Simulation summary

At the DFT (r2SCAN) level, rhombohedral In₅N₃P₂ in R3̄m (remark: without LO-TO splitting) shows an ω_max(Γ) of 451 1/cm. At the DFT (PBEsol) level, tetragonal K₂MgGeTe₄ in I4̄2m shows a ΔEf of -0.68 eV atom⁻¹. According to DFT (r2SCAN), orthorhombic Hf₃ZrCN₃ in Pmm2 has a resistivity ρ at 300 K of 15.7 uOhm cm. At the hybrid DFT (HSE06) level, tetragonal PTe in I4/mmm (remark: without LO-TO splitting) shows an ω_max(Γ) of 412 1/cm. According to PET-OMAD-S (machine-learned potential), tetragonal ZnGa₂SiAs₄ in I4̄2m has a mean atomic volume of 22.1 Å³ per atom. At the hybrid DFT (HSE06) level, Ag2ZnSiSe2S2 in C2 shows a calculated band gap of 2.33 eV. At the DFT (r2SCAN) level, tetragonal Al₅PSb₄ in I4̄ (+1.2% biaxial strain in the (001) plane) shows an E(ε) − E(0) of 2.334 meV per atom and a ⟨σ∥⟩ (tension positive) of 1.120 GPa. At the DFT (r2SCAN) level, orthorhombic Sr₄Ir₂Pt₂C₃N in Fmmm shows a frequency of the lowest Γ-point optical mode (negative values denote imaginary frequencies) of 53.47 1/cm. At the DFT (PBEsol) level, rhombohedral SrCaBiI in R3m shows an elastic stiffness c13 of 15.65 GPa, an elastic stiffness c33 of 32.63 GPa, an elastic stiffness c44 of 13.80 GPa, a Hill-averaged Poisson ratio of 0.266, a vL (polycrystal) of 2.844 km s⁻¹ and an isotropic aggregate VS of 1.605 km s⁻¹. At the hybrid DFT (HSE06) level, tetragonal InAl₂NP₂ in I4̄m2 (-4.5% uniaxial strain along [001]) shows a calculated band gap of 1.47 eV. At the MACE-MPA-0 (machine-learned potential) level, monoclinic MgCd₃OTe₃ in Pm (remark: without LO-TO splitting) shows an ω_max(Γ) of 483 1/cm. At the DFT (r2SCAN) level, orthorhombic NbPt₂ in Immm (+3% uniaxial strain along [010], other dimensions held) shows an average nearest-neighbor distance of 2.807 angstrom, a shortest Nb–neighbor distance in the first coordination shell of 2.807 angstrom and a longest Nb–X distance (X = first-shell neighbor) of 2.854 angstrom. At the r2SCAN+D3(BJ) level, triclinic PtS₂Cl₆ in P1̄ (at 2 GPa) shows a lattice parameter a of 4.845 angstrom, a unit-cell parameter b of 5.749 angstrom, a cell length c of 7.770 angstrom, a ρ of 3.839 g/cm³, an average nearest-neighbor distance of 2.114 angstrom and a shortest Pt–neighbor distance in the first coordination shell of 2.256 angstrom. As measured, PtS2Cl6 (P-1) has a = 4.339, b = 6.821, c = 8.174 Å (on the paper's own axes). According to PBEsol on HSE06 bands+SOC, rock-salt magnesium selenide in Fm3̄m (-3% uniaxial strain along [111]) has a 300 K electron mobility averaged over x, y and z of 147.6 cm² V⁻¹ s⁻¹, an electron mobility parallel to the applied stress at room temperature of 136.9 cm² V⁻¹ s⁻¹, a μn (⊥ stress, avg., 300 K) of 152.9 cm² V⁻¹ s⁻¹, a hole mobility at room temperature averaged over x, y and z of 48.29 cm² V⁻¹ s⁻¹, a hole mobility along the stress direction at room temperature of 97.89 cm² V⁻¹ s⁻¹ and an average μh normal to the stress axis at room temperature of 23.48 cm² V⁻¹ s⁻¹. At the DFT (PBEsol) level, trigonal ScY₃Ga₂N₆ in P3m1 shows an elastic stiffness c33 of 124.4 GPa, an elastic stiffness c44 of 48.97 GPa, a Hill-averaged Poisson ratio of 0.376, a vL (polycrystal) of 5.880 km s⁻¹, an isotropic aggregate VS of 2.623 km s⁻¹ and a Debye temperature (elastic) of 357.3 K. According to DFT (PBEsol), MgSc2Zn in P4mm has a ΔEf of -0.13 eV atom⁻¹. At the DFT (r2SCAN) level, tetragonal lithium orthoniobate (Li₃NbO₄) in I4/mmm (-1.5% biaxial strain in the (110) plane) shows a frequency of the lowest Γ-point optical mode (negative values denote imaginary frequencies) of -100.9 1/cm, a one-third of the trace of the high-frequency dielectric tensor of 4.544 and a mean long-wavelength refractive index of 2.132. At the DFT-LDA level, monoclinic magnesium metagermanate (MgGeO₃) in P2₁/m shows a ΔEf of -2.40 eV atom⁻¹. Experiment gives MgGeO3 (phase not stated) a formation enthalpy of -1208.3 kJ/mol (298 K). According to r2SCAN+D3(BJ), rhombohedral Ga₂PbBr₆ in R3 (-3% biaxial strain in the (0001) plane) (remark: without LO-TO splitting) has an ω_max(Γ) of 314 1/cm. According to DFT (r2SCAN), cubic Sc₃Zr in Pm3̄m (remark: doubtful) has a resistivity ρ at 300 K of 146.6 uOhm cm. According to WC, tetragonal PdPt₃Zn₄ in P4/mmm has a ΔEf of -0.68 eV atom⁻¹. According to PET-MAD-S 1.6+D3(BJ) (machine-learned potential), monoclinic As₄Se₄Br₃Cl in Cm has a frequency of the lowest Γ-point optical mode (negative values denote imaginary frequencies) of 24.94 1/cm. According to DFT (PBEsol), monoclinic Hf₄CO in P2/m has a Debye temperature (elastic) of 342.4 K. According to DFT (PBEsol), monoclinic IrSnTe₄ in C2/m (+4.5% uniaxial strain along [001], other dimensions held) has a DOS near EF (about ±0.2 eV) of 0.450 states/eV per atom, an E(ε) − E(0) of 19.04 meV per atom and a σ (uniaxial, tension positive) of 4.700 GPa. At the SCAN+rVV10 level, hexagonal boron nitride (BN) in P6̄m2 (+1.5% uniaxial strain along [0001]) shows an E(ε) − E(0) of -0.246 meV per atom and a σ (uniaxial, tension positive) of 0.474 GPa. At the DFT-LDA level, tetragonal YBiO₂I₂ in P4mm shows a mean atomic volume of 22.8 Å³ per atom. At the AM05 level, tetragonal TiRh₃In₂ in P4/mmm shows a calculated band gap of 0.00 eV. According to hybrid DFT (HSE06), trigonal diniobium carbide (Nb₂C) in P3̄m1 (-2.4% uniaxial strain along [0001]) has a frequency of the lowest Γ-point optical mode (negative values denote imaginary frequencies) of 172.6 1/cm. At the hybrid DFT (HSE06) level, monoclinic Zn₂Pb₂Bi₃As in C2 shows a bulk modulus K of 39 GPa. At the DFT (PBEsol) level, tetragonal CaHfZrIr₂ in I4̄m2 shows a DOS near EF (about ±0.4 eV) of 0.625 states/eV per atom, a maximum zone-centre vibrational frequency of the computational cell of 244.8 1/cm and a formation energy referenced to the I4/mmm phases of CaHf₂Ir₂ and CaZr₂Ir₂ of 0.942 meV per atom. At the TASK level, tetragonal K₂RuO₂Cl₄ in I4/mmm (remark: doubtful) shows a hole effective mass mh* harmonically averaged over directions of 2.990 mₑ. According to DFT-LDA, Hf3Ti5In2 in C2 has a DOS near EF (about ±0.4 eV) of 1.267 states/eV per atom.